formula & symmetry & case & observed & method & remark & result \\
\hline
CuNi7 & Fm-3m & - & - & PBE & - & volume per atom 11 Å^3/atom \\
hcp Hf & P63/mmc & at 1.5 GPa & Hf (P63/mmc) at ambient pressure: volume = 22.35 Å³/atom (diffraction) & CHGNet 0.3.0 (machine-learned potential) & - & volume per atom 22 Å^3/atom \\
hexagonal WMo$_3$S$_8$ & P$\bar{6}$m2, #187 & - & - & PBE0@PBE & - & calculated lowest direct band-gap energy E$_{dir}$ 2.757 eV \\
orthorhombic CdHgPb$_3$Se$_5$ & Imm2, #44 & - & - & PET-MAD-S 1.6 (machine-learned potential) & without LO-TO splitting & highest-frequency Γ mode without LO–TO splitting 173 cm^-1 \\
hexagonal zirconium nitride (ZrN) & P6$_3$/mmc, #194 & ε$_{biax}$ = -4.5% in the (0001) plane, all other strains zero & - & WC & - & near-Fermi-level density of states (DOS, window half-width ≈ 0.2 eV) 0.278 states/eV per atom; strain energy 107.1 meV per atom; avg. in-plane stress (+ = tension) -34.97 GPa \\
orthorhombic MnFePtCo$_5$ & Pmmm, #47 & - & - & PBEsol & - & density 11.09 g/cm^3; mean distance to the closest neighbouring atom 2.458 Å; lattice constant a 3.520 Å; b lattice parameter 5.051 Å; c lattice constant 5.058 Å; avg. NN distance at the Co site (12 neighbors) 2.508 Å \\
SiC & P3m1 & +1.5% biaxial strain in the (10-10) plane & SiC (6H, P63mc): hole mass = 1 m_e (p-type, Hall measurements) & PBE+D3(BJ) & - & orientationally averaged effective hole mass (harmonic average) 0.592 m_e \\
trigonal Al$_4$SeS$_3$ & P3m1, #156 & - & - & r²SCAN+D3(BJ) & doubtful: it includes the strain energy of another functional's geometry & formation enthalpy -1.0 eV per atom \\
rhombohedral Cd$_3$Zn$_2$Se$_5$ & R3m, #160 & ε$_{biax}$ = +1.5% in the (11$\bar{2}$0) plane & - & r²SCAN & - & orientationally averaged effective hole mass (harmonic average) 0.284 m_e; strain energy 3.158 meV per atom; avg. in-plane stress (+ = tension) 1.403 GPa \\
triclinic Rb$_6$NiGe$_2$O$_8$ & P$\bar{1}$, #2 & - & - & PBE+U & - & max. atomic spin moment m$_s$ 1.740 μ_B \\
cubic Ni$_2$AuBi & Fm$\bar{3}$m, #225 & - & - & PBEsol & - & density 14.05 g/cm^3; mean distance to the closest neighbouring atom 2.718 Å; lattice constant a 6.278 Å; avg. NN distance at the Bi site (8 neighbors) 2.718 Å \\
rhombohedral Cu$_2$SnGeO$_6$ & R3, #146 & - & - & RPBE & - & near-Fermi-level density of states (DOS, window half-width ≈ 0.2 eV) 0.575 states/eV per atom; spin polarization ratio near the Fermi energy -99.80 %; max. atomic spin moment m$_s$ 0.621 μ_B \\
kesterite silver zinc tin sulfide & - & - & a = 5.786, c = 10.829 Å (pirquitasite, natural mineral), density = 4.822 g/cm³ (pirquitasite, X-ray density, natural mineral) & r²SCAN & - & lattice constant a 5.818 Å; c lattice constant 10.86 Å; density 4.770 g/cm^3; mean distance to the closest neighbouring atom 2.402 Å; minimum distance from Sn to any other atom 2.420 Å \\
CaZn2S2Se & P3m1 & - & - & PBEsol & - & density 3.682 g/cm^3; mean distance to the closest neighbouring atom 2.388 Å; lattice constant a 4.004 Å; c lattice constant 10.20 Å; avg. NN distance at the Ca site (4 neighbors) 2.664 Å \\
AuAg3In & R3m & +0.75% biaxial strain in the (0001) plane & - & PBEsol & doubtful & near-Fermi-level density of states (DOS, window half-width ≈ 0.2 eV) 0.322 states/eV per atom; strain energy 0.729 meV per atom \\
ε-iron monosilicide & P2$_1$3, #198 & - & - & PBEsol & - & volume per atom 11 Å^3/atom \\
Ti2NbGe6 & C222 & -2% biaxial strain in the (010) plane & - & PET-OMat-S (machine-learned potential) & - & volume per atom 16 Å^3/atom \\
tetragonal CsRbGe$_2$Cl$_6$ & P4/mmm, #123 & - & - & PW91 & - & CBM effective mass 0.14 m_e \\
ZrTiN2 & P3m1 & -0.5% biaxial strain in the (0001) plane & - & LDA & - & lattice constant a 3.071 Å; c lattice constant 15.15 Å; density 6.725 g/cm^3; mean distance to the closest neighbouring atom 2.159 Å; d$_{min}$(Zr–first shell) 2.231 Å; longest center-to-vertex distance in the Zr coordination polyhedron 2.235 Å \\
orthorhombic ZnGaAlO$_4$ & Imma, #74 & ε$_{biax}$ = +2.4% in the (001) plane & - & PBEsol & - & volume per atom 10 Å^3/atom \\
tetragonal FePt$_3$ & P4/mmm, #123 & ε$_{biax}$ = +2.25% in the (001) plane, all other strains zero & - & MEAM (force field) & - & strain energy 23.01 meV per atom; avg. in-plane stress (+ = tension) 10.83 GPa \\
hcp copper & - & - & Cu (3-layer polytype, Fm-3m): Debye temperature = 315 K (calorimetric, Debye curve fitted where Cm = half of 3R) & PBEsol & - & Debye temperature from elastic constants 368.3 K \\
CuPt-ordered InAlP2 & R3m & - & In0.5Al0.5P (zincblende random alloy, F-43m): smallest direct gap = 2.6 eV (film, low-temperature optical absorption) & revTPSS & - & calculated lowest direct band-gap energy E$_{dir}$ 1.688 eV \\
monoclinic Sr$_2$RuNbO$_6$ & C2/m, #12 & [010] axis strained uniaxially by -2% & - & PBEsol & - & longest center-to-vertex distance in the Nb coordination polyhedron 1.982 Å; average Poisson strain 0.626 % \\